Computed values

PuF3 (space group P63/mmc) by PET-OMat-S (machine-learned potential) -> atomic volume 13.5 Å³/atom
Pd3NiSn2Sb6 (space group #148), +0.5% biaxial strain in the (10-10) plane by r²SCAN -> atomic volume 22.7 Å³/atom
CaNiSi2 (space group #194), +2% uniaxial strain along [0001] by r2SCAN+rVV10 -> atomic volume 17.3 Å³/atom
Ca2PdAu3In2 (space group #156), at 2 GPa by PBEsol+SOC -> atomic volume 20.6 Å³/atom
Ti6Tl2O (space group #225) by MS-B86bl -> atomic volume 16.4 Å³/atom
Ti3Nb2Mo2 (space group #12) by GGA-PBEsol -> atomic volume 16.2 Å³/atom
Mn6Fe3Co2Ni (space group Cm), +1% biaxial strain in the (001) plane by MEAM (force field) -> atomic volume 11.9 Å³/atom
In2Te3 (space group Cmc21), -0.5% biaxial strain in the (001) plane by BEEF-vdW -> atomic volume 36.8 Å³/atom; vs experiment: unstrained In2Te3 (F-43m): volume 35.18 Å³/atom (diffraction)
hcp Al, -0.8% uniaxial strain along [0001] by HSE (remark: doubtful: the k-mesh, or the interpolation on it, may be too coarse) -> atomic volume 16.4 Å³/atom; vs experiment: unstrained Al (Fm-3m): volume 16.41 Å³/atom (diffraction)
MgIn2SnAs4 (space group #1) by GGA-PBEsol -> atomic volume 27.9 Å³/atom
C3H6N2S (space group #14), at 0.5 GPa by PET-OMAD-S+D3(BJ) (machine-learned potential) -> atomic volume 8.4 Å³/atom; vs experiment: C3H6N2S (P21/c) at ambient pressure: volume 9.55 Å³/atom (120 K, diffraction)
InBiTe (space group #62) by GGA-PBEsol -> atomic volume 33.2 Å³/atom
Cd3ZnSe4 (space group #12) by PET-OMAD-S (machine-learned potential) -> atomic volume 21.3 Å³/atom
Sr5Ag (space group #123), -2% biaxial strain in the (100) plane by HISS -> atomic volume 47.0 Å³/atom
Y2Cu2In (space group #127), +1.6% uniaxial strain along [110] by SG4 -> atomic volume 20.6 Å³/atom
TiPd5Si (space group #123) by r²SCAN -> atomic volume 14.9 Å³/atom